Simulation summary

3C-GaP, O<sub>P</sub>, N<sub>defect</sub> = 1e20 cm^-3, charge state -1, free-carrier scattering omitted by HSE06 (partly with r²SCAN force constants) + T-matrix and Boltzmann transport (remark: the same calculation in r2SCAN missed its lab check on dopants that give free carriers; the defect's scattering is probably a little low; from a small supercell, whose images affect the defect strongly) => phonon thermal conductivity k<sub>ph</sub> at 300 K for a Casimir length of 20 nm 6.00 W/m-K, phonon thermal conductivity k<sub>ph</sub> at 300 K for a Casimir length of 100 nm 12.3 W/m-K, phonon thermal conductivity k<sub>ph</sub> at 300 K for a Casimir length of 1000 nm 22.8 W/m-K
4H-SiC [P63mc], interstitial P, 4H polytype, charge +3, no free-carrier scattering, 1e20 defects/cm³ by r²SCAN + T-matrix and Boltzmann transport (remark: this method missed its lab check on dopants that give free carriers; the defect's scattering is probably a little low) => phonon thermal conductivity normal to the c-axis at 300 K 260 W/m-K, κ<sub>L</sub> ∥ c at 300 K 221 W/m-K
β-Si<sub>3</sub>N<sub>4</sub> [P6<sub>3</sub>/m, #176], Be<sub>Si</sub>, defect charge -2, conc. 1E20 cm-3, w/o free-carrier scattering, directional avg. by PBEsol (partly with r²SCAN force constants) + T-matrix and Boltzmann transport (remark: the same calculation in r2SCAN missed its lab check on dopants that give free carriers; the change in the bonds probably reaches beyond the atoms calculated; this method makes the pure crystal's conductivity far too high) => lattice thermal conductivity at 300 K with defect scattering from the mass difference only 145 W/m-K
zincblende BP [F-43m, #216], W<sub>B</sub>, N<sub>defect</sub> = 1e20 cm^-3, charge state -1, free-carrier scattering omitted by HSE06 (partly with r²SCAN force constants) + T-matrix and Boltzmann transport (remark: the same calculation in r2SCAN missed its lab check on dopants that give free carriers; from a small supercell, whose images affect the defect strongly) => lattice thermal conductivity at 300 K with defect scattering from the mass difference only 133 W/m-K, lattice thermal conductivity at 300 K with defect scattering from force-constant changes only 236 W/m-K
beta-Ga<sub>2</sub>O<sub>3</sub> [C2/m, #12], Mg<sub>Ga</sub>, 1×10²⁰ defects per cm³ on octahedral gallium sites, each of charge -1, ignoring scattering by free electrons and holes, mean over crystal directions by r²SCAN + T-matrix and Boltzmann transport (remark: this method missed its lab check on dopants that give free carriers; the defect's scattering is probably a little low) => lattice thermal conductivity at 300 K with defect scattering from force-constant changes only 18.3 W/m-K
bixbyite In<sub>2</sub>O<sub>3</sub> [Ia-3, #206], P<sub>O</sub>, defect charge +1, P in a relaxed off-site position, scattering by free carriers excluded by r²SCAN + T-matrix and Boltzmann transport (remark: this method missed its lab check on dopants that give free carriers; the defect's scattering is probably a little low) => lattice contribution to the thermal conductivity at 300 K with 1 × 10¹⁷ defects per cm³ 13.4 W/m-K, lattice thermal conductivity at 300 K for a defect concentration of 1 × 10¹⁸ cm⁻³ 13.4 W/m-K, phononic thermal conductivity at 300 K with 1 × 10¹⁹ defects per cubic centimetre 12.9 W/m-K, lattice heat conductivity for 1 × 10²⁰ defects per cubic centimetre at 300 K 10.2 W/m-K, phonon thermal conductivity at 300 K and a defect density of 1 × 10²¹ cm⁻³ 5.49 W/m-K
cubic diamond (C), In<sub>C</sub>, charge state -1, free-carrier scattering neglected by r²SCAN + T-matrix and Boltzmann transport (remark: this method missed its lab check on dopants that give free carriers; rough, as it's largely extrapolated to long waves) => phonon thermal conductivity at 300 K and a defect density of 1 × 10²¹ cm⁻³ 112 W/m-K
zincblende GaAs [F-43m, #216], W<sub>Ga</sub>, charge state +1, 2 unpaired electrons, free-carrier scattering neglected, defect concentration 1 × 10²⁰ cm⁻³ by PBEsol (partly with r²SCAN force constants) + T-matrix and Boltzmann transport (remark: the same calculation in r2SCAN missed its lab check on dopants that give free carriers; leaves out scattering by the defect's spin or reorientation) => lattice thermal conductivity at 300 K with defect scattering from the mass difference only 23.0 W/m-K
rutile GeO<sub>2</sub> by HSE06 (partly with r²SCAN force constants) + Boltzmann transport (3- and 4-phonon and isotope scattering) (remark: not checked against measurements) => phonon thermal conductivity normal to the c-axis at 300 K 43.4 W/m-K, κ<sub>L</sub> ∥ c at 300 K 70.6 W/m-K; vs experimental value: GeO2 (P42/mnm): thermal conductivity = 52.9 W/(m K) (film, 1100 nm, along c, 300 K, time-domain thermoreflectance)
zincblende InAs, Fe<sub>In</sub>, charge-neutral, N↑ − N↓ = 5 by PBEsol (partly with r²SCAN force constants) + T-matrix and Boltzmann transport (remark: the same calculation in r2SCAN missed its lab check; leaves out scattering by the defect's spin or reorientation; the host's gap nearly or wholly closes in this functional) => lattice contribution to the thermal conductivity at 300 K with 1 × 10¹⁷ defects per cm³ 20.8 W/m-K, lattice thermal conductivity at 300 K for a defect concentration of 1 × 10¹⁸ cm⁻³ 20.7 W/m-K, phononic thermal conductivity at 300 K with 1 × 10¹⁹ defects per cubic centimetre 19.9 W/m-K, lattice heat conductivity for 1 × 10²⁰ defects per cubic centimetre at 300 K 15.4 W/m-K, phonon thermal conductivity at 300 K and a defect density of 1 × 10²¹ cm⁻³ 7.76 W/m-K
monoclinic HfO<sub>2</sub> [P2<sub>1</sub>/c, #14], vanadium dopant on a Hf site, q = +1, without phonon-carrier scattering, orientational average by PBEsol (partly with r²SCAN force constants) + T-matrix and Boltzmann transport (remark: the same calculation in r2SCAN missed its lab check on dopants that give free carriers; the defect's scattering is probably a little low; the host's anharmonic force constants fit less well than usual) => lattice contribution to the thermal conductivity at 300 K with 1 × 10¹⁷ defects per cm³ 13.1 W/m-K, lattice thermal conductivity at 300 K for a defect concentration of 1 × 10¹⁸ cm⁻³ 13.1 W/m-K, phononic thermal conductivity at 300 K with 1 × 10¹⁹ defects per cubic centimetre 12.9 W/m-K, lattice heat conductivity for 1 × 10²⁰ defects per cubic centimetre at 300 K 11.3 W/m-K, phonon thermal conductivity at 300 K and a defect density of 1 × 10²¹ cm⁻³ 6.55 W/m-K
zinc-blende InP [F-43m], Mo on In's site, charge +1, 2 unpaired electrons, no free-carrier scattering, 1e20 defects/cm³ by PBEsol (partly with r²SCAN force constants) + T-matrix and Boltzmann transport (remark: the same calculation in r2SCAN missed its lab check on dopants that give free carriers; the defect's scattering is probably a little low; leaves out scattering by the defect's spin or reorientation) => phonon thermal conductivity k<sub>ph</sub> at 300 K for a Casimir length of 20 nm 3.68 W/m-K, phonon thermal conductivity k<sub>ph</sub> at 300 K for a Casimir length of 100 nm 8.08 W/m-K, phonon thermal conductivity k<sub>ph</sub> at 300 K for a Casimir length of 1000 nm 16.6 W/m-K
wurtzite AlN [P63mc], V on Al's site, neutral, 2 unpaired electrons, averaged over directions by r²SCAN + T-matrix and Boltzmann transport (remark: this method missed its lab check; leaves out scattering by the defect's spin or reorientation) => lattice contribution to the thermal conductivity at 300 K with 1 × 10¹⁷ defects per cm³ 344 W/m-K, lattice thermal conductivity at 300 K for a defect concentration of 1 × 10¹⁸ cm⁻³ 339 W/m-K, phononic thermal conductivity at 300 K with 1 × 10¹⁹ defects per cubic centimetre 302 W/m-K, lattice heat conductivity for 1 × 10²⁰ defects per cubic centimetre at 300 K 192 W/m-K, phonon thermal conductivity at 300 K and a defect density of 1 × 10²¹ cm⁻³ 79.1 W/m-K
cubic BN, As<sub>i</sub>, charge state -1, free-carrier scattering neglected by HSE06 (partly with r²SCAN force constants) + T-matrix and Boltzmann transport (remark: the same calculation in r2SCAN missed its lab check on dopants that give free carriers; the defect's scattering is probably a little low; rough, as it's largely extrapolated to long waves; from a small supercell, whose images affect the defect strongly) => phonon thermal conductivity at 300 K and a defect density of 1 × 10²¹ cm⁻³ 82.7 W/m-K
zinc-blende GeSi [F-43m], Ta on Si's site, ordered model, charge +1, Ta relaxed off the site, like an interstitial beside a vacancy, no free-carrier scattering by r²SCAN + T-matrix and Boltzmann transport (remark: this method missed its lab check on dopants that give free carriers; rough, as it's largely extrapolated to long waves; the real, disordered material conducts heat much less well) => phonon thermal conductivity at 300 K and a defect density of 1 × 10²¹ cm⁻³ 9.62 W/m-K
wurtzite ZnO [P6<sub>3</sub>mc, #186], vanadium dopant on a Zn site, N<sub>defect</sub> = 1e20 cm^-3, charge state +3, free-carrier scattering omitted by HSE06 (partly with r²SCAN force constants) + T-matrix and Boltzmann transport (remark: the same calculation in r2SCAN missed its lab check on dopants that give free carriers; the defect's scattering is probably a little low) => phonon thermal conductivity normal to the c-axis at 300 K 27.7 W/m-K, κ<sub>L</sub> ∥ c at 300 K 27.6 W/m-K